DFT (PBEsol) gives InYAl₂N₄ [P4̄2m] ((110) biaxial strain, ε = +1.5%) an average electron effective mass of 0.20 m_0. DFT (LDA) gives ordered In₀.₅Sc₀.₅N [I4̄2d] a calculated VBM–CBM gap of 1.96 eV. hybrid DFT (HSE06) predicts that ordered Cd₀.₅Hg₀.₅Te [P4̄m2] (under 4 GPa) has a calculated VBM–CBM gap of 0.88 eV. DFT (PBEsol) predicts that Sc4N3F3 [C2] (-2% uniaxial strain along [100]) has a maximum first-shell bond length around nitrogen of 2.279 angstrom and an average lateral strain of 0.935 %. GFN1-xTB (tight binding) gives CoNiSi₂ [Pmn2₁] (shear strain of +2.25% between the [001] and [010] directions) a strain energy per atom of 2.003 meV atom⁻¹ and a τ of 2.176 GPa. DFT (PBEsol) predicts that Ti₅Te₂Se₂ [C2/m] ((100) biaxial strain, ε = -2.4%) has a lattice parameter along the a axis of 13.79 angstrom, a lattice parameter b of 3.454 angstrom, a unit cell dimension c of 9.319 angstrom, a theoretical density of 6.558 g/cc, an average nearest-neighbor distance ⟨d_NN⟩ of 2.599 angstrom and a shortest Te–X distance (X in the first shell) of 2.740 angstrom. PW91 gives Co₂OS [P6̄m2] an average v_F of 1.923 10⁵ m/s. DFT (PBE) gives KNbO₃ [C2/m] a relative total energy (R3m phase taken as zero) of 71.71 meV atom⁻¹. DFT (LDA) predicts that PbTiCSn [Pmm2] (under 2 GPa) has a density of electronic states g(E) within roughly 0.2 eV on either side of the Fermi level of 0.557 states/eV per atom. optB88-vdW gives W₄Mo₂Ir₃Ag₃ [Pm] (remark: doubtful: it includes the strain energy of another functional's geometry) a formation energy per atom of 0.22 eV/atom. GFN1-xTB (tight binding) gives rock-salt TiN ((110) biaxial strain, ε = +1.5%) a lowest zone-centre optic mode frequency (negative when imaginary) of 245.6 cm-1. GW (G₀W₀@PBE) gives columbite TiO₂ (+1% strain applied along the [001] axis) a calculated minimum vertical band gap of 4.137 eV. In the lab, unstrained TiO2 (anatase, I41/amd) shows a smallest direct gap of 3.5 eV. revPBE predicts that NiTiCl₆ [R3] has a maximum local spin moment of 1.425 μB. DFT (PBE) predicts that NiO [R3̄m] has a calculated VBM–CBM gap of 0.94 eV. When it is measured, the band gap is 3.5 eV (4 K, optical reflectivity). rev-vdW-DF2 gives Ge₂InGaTe₅ [P3m1] an atomic volume of 28.2 A^3/atom. DFT (PBEsol) predicts that Mo₄Cr₂CN₅ [P3m1] ((0001) biaxial strain, ε = -3.6%) has a lattice strain perpendicular to the (0001) planes of 2.261 %. DFT (LDA) gives SnF₂ [Fm3̄m] (remark: doubtful: it includes the strain energy of another functional's geometry) a relative total energy (P41212 phase taken as zero) of 49.94 meV atom⁻¹. CHGNet 0.3.0 (machine-learned potential) gives PbSnO₃ [Amm2] a lowest zone-centre optic mode frequency (negative when imaginary) of -41.62 cm-1. PET-OMat-S (machine-learned potential) gives AgAuCd₂As₂ [R3m] (remark: without LO-TO splitting) a highest phonon wavenumber at q = 0 (without LO–TO splitting) of 139 cm-1. optB88-vdW predicts that InBSb₂ [R3m] (under 1.5 GPa) has an atomic volume of 26.7 A^3/atom. EAM (force field) predicts that PdAu [R-3m] (-1% biaxial strain in the (10-10) plane) has an atomic volume of 15.7 A^3/atom. DFT (PBE) gives ZnV2O4 [I41/amd] (+1.2% uniaxial strain along [110]) a lattice parameter along the a axis of 5.934 angstrom, a unit cell dimension c of 8.502 angstrom, a theoretical density of 5.132 g/cc, an average nearest-neighbor distance ⟨d_NN⟩ of 1.983 angstrom, a shortest V–X distance (X in the first shell) of 2.013 angstrom and a maximum first-shell bond length around vanadium of 2.043 angstrom. In experiments on unstrained ZnV2O4 (I41/amd), a = 5.953, c = 8.374 Å (1.8 K, neutron powder diffraction). In experiments on unstrained ZnV2O4 (spinel, Fd-3m), the density is 5.17 g/cm³ (X-ray density). GFN1-xTB (tight binding) gives zinc-blende Sn₀.₅Ge₀.₅ (shear strain of +1.5% between the [110] and [001] directions) a strain energy per atom of 0.462 meV atom⁻¹ and a τ of 0.373 GPa. DFT (PBE) gives rock-salt ZrN [Fm-3m] a formation energy per atom of -1.78 eV/atom. When ZrN (Fm-3m) is measured, the formation enthalpy is -365.3 kJ/mol, or -1.893 eV/atom (298 K, NIST-JANAF thermochemical tables).